First-principles data

PET-MAD-S 1.6 (machine-learned potential) run on TaTi3Si4 (No. 47) finished: bulk modulus = 139 GPa
vdW-DF run on Mg2CaHgO4 (R3m), at 15 GPa finished: calculated lowest direct bandgap = 1.917 eV
DFT (PBE) run on Zr3VN4 (No. 65) finished: formation energy per atom = -1.52 eV/atom
RPBE run on PbGeCTe (No. 156), cell parameters taken from PbGeCSe finished: mean density of states in a window of roughly ±0.2 eV centred on EF = 0.226 states/eV per atom, Fermi velocity averaged over the Fermi surface = 12.75 10⁵ m/s
DFT-LDA run on ordered Ti0.5Zr0.5O2 (No. 166) finished: mh* (harmonic average over directions) = 0.727 m0
r2SCAN+D3(BJ)-ATM+SOC run on Sn2SSe2Te (No. 156), under 4 GPa finished: mean density of states in a window of roughly ±0.2 eV centred on EF = 0.455 states/eV per atom
DFT-LDA run on ordered Cd0.8Hg0.2S (No. 119) finished: average volume per atom = 24.2 A^3/atom
DFT-LDA run on ordered CdS0.25Se0.75 (No. 123) (remark: doubtful) finished: mean density of states in a window of roughly ±0.2 eV centred on EF = 0.199 states/eV per atom
DFT (PBEsol) run on VNaS2 (No. 12), +1.5% equibiaxial strain in (001) finished: cell parameter a = 6.067 Å, b-axis lattice constant = 3.480 Å, lattice parameter c = 6.873 Å, volumetric mass density = 3.306 g/cm³, avg. NN distance rNN = 2.513 Å, minimum first-shell distance around S = 2.419 Å
revTPSS run on Ni2Ru3 (No. 123) finished: mean density of states in a window of roughly ±0.2 eV centred on EF = 1.350 states/eV per atom
DFT (PBE) run on HgSO4 (No. 31) finished: average volume per atom = 13.8 A^3/atom; vs experiment: volume 12.59 Å³/atom (diffraction)
DFT (PBEsol) run on Li5NCl2 (No. 166), under 3 GPa finished: cell parameter a = 3.536 Å, lattice parameter c = 27.61 Å, volumetric mass density = 1.993 g/cm³, avg. NN distance rNN = 2.136 Å, minimum first-shell distance around Li = 1.879 Å, largest Li–ligand distance in the first coordination shell = 2.484 Å
MACE-MPA-0+D3(BJ) (machine-learned potential) run on BaH2 (Pnma) finished: relative energy vs. the P63/mmc polymorph = -7.18 meV/atom
MACE-MPA-0 (machine-learned potential) run on TaNb2N3 (Amm2), +3% uniaxial strain along [010] finished: average volume per atom = 11.1 A^3/atom
Tersoff (force field) run on ordered Ge0.875Si0.125 (No. 25), -3% equibiaxial strain in (100) finished: total energy per atom referenced to zero strain = 24.30 meV/atom, avg. in-plane stress (+ = tension) = -6.046 GPa
PBEsol+D3 run on ordered Sb2S0.5Te2.5 (No. 6) finished: average volume per atom = 30.0 A^3/atom
PET-OMat-S (machine-learned potential) run on Be2RbBO3F2 (No. 155), under 5 GPa finished: average volume per atom = 11.5 A^3/atom; vs experiment: Be2RbBO3F2 (R32) at ambient pressure: volume 12.53 Å³/atom (293 K, diffraction)
DFT (PBE) run on InB3Sb4 (No. 160) (remark: without LO-TO splitting) finished: highest optical phonon frequency at Γ = 571 cm⁻¹
MACE-MPA-0 (machine-learned potential) run on MoTaN2 (No. 194), +0.75% equibiaxial strain in (10-10) finished: total energy per atom referenced to zero strain = 2.484 meV/atom, avg. in-plane stress (+ = tension) = 4.961 GPa
DFT (PBEsol) run on ScGa3O6 (P-3m1) finished: volumetric mass density = 5.473 g/cm³, avg. NN distance rNN = 1.958 Å, cell parameter a = 3.218 Å, lattice parameter c = 11.84 Å, mean radius of the first coordination shell around the gallium site = 1.974 Å
GFN1-xTB (tight binding) run on PbSi4C5 (R3m) finished: bulk modulus = 180 GPa
DFT (PBEsol) run on ordered W0.25Mo0.75N (No. 186) finished: bulk modulus = 375 GPa
SCAN run on MnRbCsH6 (No. 216) finished: largest atomic spin magnetic moment = 3.045 μB
DFT-LDA run on Ga3InSe3S (No. 156) finished: conduction-band effective mass = 0.12 m0
DFT (PBE) run on SbGa4PAs4 (Cm) (remark: doubtful: the gap is so narrow that the bands may be inverted) finished: mh* (harmonic average over directions) = 0.540 m0
DFT (PBE) run on simple cubic As finished: density of states at the Fermi level = 0.428 states/eV per atom, C44 = 27.00 GPa
r2SCAN+rVV10 run on Ga3In3N4Sb2 (No. 8), +3% equibiaxial strain in (100) finished: average volume per atom = 18.5 A^3/atom
rev-vdW-DF2 run on BaPb2C2O6F2 (R-3m), -1.5% biaxial strain in the (10-10) plane finished: out-of-plane strain normal to (10-10) = 1.249 %
GW (G₀W₀@PBE) run on AlCl3 (No. 12), +2% equibiaxial strain in (001) finished: calculated energy band gap = 7.72 eV
r2SCAN+rVV10 run on rhombohedral graphite (C) (R-3m) (remark: without LO-TO splitting) finished: highest optical phonon frequency at Γ = 1590 cm⁻¹; vs experiment: C (diamond, Fd-3m): highest zone-centre phonon 1332 cm⁻¹ (single crystal, T2g, Raman)
MACE-MPA-0 (machine-learned potential) run on Fe2Co2PtNi (P4mm), +1.2% biaxial strain in the (001) plane finished: average volume per atom = 12.3 A^3/atom
RPBE run on MgSnN2 (P3m1) finished: lowest Γ-point phonon frequency excluding acoustic modes (imaginary reported as negative) = 124.9 cm⁻¹